Calculated properties

PBEsol run on Cd1 Cl6 Pb2 (space group P-31m) finished: ΔEf = -1.10 eV/atom
PET-OMat-S (machine-learned potential) run on MgGeN2 (space group R-3m), (11-20) surface, 4.4 Å film finished: surface energy γ = 2.13 J/m^2
PET-MAD-S 1.6+D3(BJ) (machine-learned potential) run on paraguanajuatite (bismuth(III) selenide) finished: bulk modulus K = 34 GPa [experiment: bulk modulus 53 GPa (rhombohedral tetradymite, 300 K, high-pressure powder XRD)]
HSE03 run on C5 Ge1 (space group P3m1) finished: calculated energy gap = 1.69 eV
rVV10 run on Ge1 O4 Sn2 Zn1 (space group Pm) finished: hole conductivity effective mass (directional harmonic mean) = 0.704 m_e
rev-vdW-DF2 run on C5 Hf2 Nb1 Ta2 (space group C2/m), carbon-site boron (next to 1 Hf, 2 Nb and 3 Ta), 1/15 substitution (remark: doubtful: it includes the strain energy of another functional's geometry) finished: energy of substitution = 0.29 eV
PBE+D3(BJ) run on S5 Se1 Sn2 Ti1 (space group P3m1) finished: unit-cell parameter a = 3.603 Å, c lattice constant = 17.35 Å
PBE run on β-lithium aluminide finished: calculated energy gap = 0.00 eV [experiment: band gap 0 eV (NaTl type, metallic, no gap)]
PET-OMAD-S (machine-learned potential) run on Al1 As2 Ga1 (space group P1), neutral antisite arsenic on the gallium sublattice (site 3 of 3), 24-atom simulation cell, with respect to the elemental phases finished: formation energy = 1.85 eV
HSE06@PBE run on ZrO2, (001) film, about 14 Å thick, with Se for the outermost O finished: valence band maximum below the vacuum level = 6.78 eV
HSE06@PBE run on Cd3 S2 Se1 (space group P3m1), neutral antisite cadmium on the selenium sublattice, simulation box of 24 atoms (remark: doubtful) finished: calculated energy of the lowest unoccupied state relative to the highest occupied state = 0.189 eV
WC run on Al1 Co1 Cu1 (space group I4mm), (110)-oriented surface, thickness t = 6.0 Å finished: total magnetic moment per atom = 0.30 μ_B/atom
PBEsol run on C1 N1 Ti2 (space group R-3m) finished: unit-cell parameter a = 3.002 Å, c lattice constant = 14.74 Å
r2SCAN run on NbCd3, (111) film, about 12 Å thick finished: work function φ = 4.10 eV
PET-OMat-S (machine-learned potential) run on Hf1 O4 W1 (space group P4/mmm) finished: V/N = 10.8 Å³ per atom
r2SCAN run on zinc-blende SiGe, (110)-oriented surface, 9.8 Å film with H-terminated surfaces finished: distance between the slab's top and bottom atomic planes, not counting H = 7.787 Å, closest contact distance among atoms other than hydrogen = 2.383 Å
SevenNet-0 (machine-learned potential) run on Ca1 Cd1 Mg1 O3 (space group C2/m) finished: V/N = 14.7 Å³ per atom
PBEsol run on N4 O1 S1 Ti4 (space group Cm) finished: V/N = 16.6 Å³ per atom
LDA run on low cristobalite (silicon dioxide), (001)-oriented surface, thickness t = 8.9 Å finished: calculated energy gap = 3.48 eV [experiment: bulk SiO2 (phase not stated): band gap 9.0 eV (300 K)]
LDA+SOC run on Al2 Ni1 (space group P-3m1) finished: N(E) within ~0.4 eV of EF = 0.446 states/eV per atom
LDA run on Al4 Eu1 (space group I4/mmm), (100)-oriented surface, thickness t = 4.3 Å (remark: doubtful: it includes the strain energy of another functional's geometry) finished: surface energy γ = 1.15 J/m^2
LDA run on Se (space group Pbam), (110) surface, 10.9 Å film finished: calculated energy gap = 0.00 eV [experiment: bulk Se (hexagonal tellurium structure): band gap 1.8 eV (298 K)]
PW91 run on vanadium monoselenide (space group P63/mmc), (11-20)-oriented surface, thickness t = 7.3 Å (remark: not the ground state; doubtful: it includes the strain energy of another functional's geometry) finished: surface energy γ = 0.60 J/m^2
PBE run on orthorhombic perovskite BTO, titanium-site vanadium, 1/6 substitution finished: energy of substitution = 2.43 eV
PET-OMat-S (machine-learned potential) run on hcp zirconium, (0001)-oriented surface, thickness t = 15.5 Å finished: surface energy γ = 1.83 J/m^2 [experiment: Zr (α (hcp), P63/mmc): mean surface energy 1.9 J/m²]
LDA run on HZO (space group P21) finished: ΔEf = -3.96 eV/atom
PBE+D3(BJ) run on Br1 Mo1 P1 (space group R3m) finished: unit-cell parameter a = 3.220 Å, c lattice constant = 18.20 Å, density ρ = 6.306 g cm⁻³, average nearest-neighbor distance = 2.486 Å, average interlayer spacing = 6.066 Å
PBE run on PVO4 (space group I-4) finished: ΔEf = -2.17 eV/atom
SevenNet-l3i5 (machine-learned potential) run on Ca1 O6 Ru1 Sc1 Sr1 (space group R3) finished: V/N = 12.8 Å³ per atom
r2SCAN+SOC run on HfNbAlC (space group P-3m1), Ge substituting for Al, 1 in 8 finished: N(E) within ~0.4 eV of EF = 0.322 states/eV per atom
PBE run on Hf1 Mg1 O7 Si2 (space group C2), magnesium-site copper, 1/4 substitution finished: unit-cell parameter a = 6.627 Å, b-axis lattice constant = 8.491 Å, c lattice constant = 4.763 Å, mean dopant–neighbour distance over the 6 closest atoms = 2.296 Å, relative change in volume per atom = 0.329 %
PBE run on C2 Ta1 V1 (space group R-3m), neutral vacant vanadium site, simulation box of 28 atoms finished: N(E) within ~0.4 eV of EF = 0.388 states/eV per atom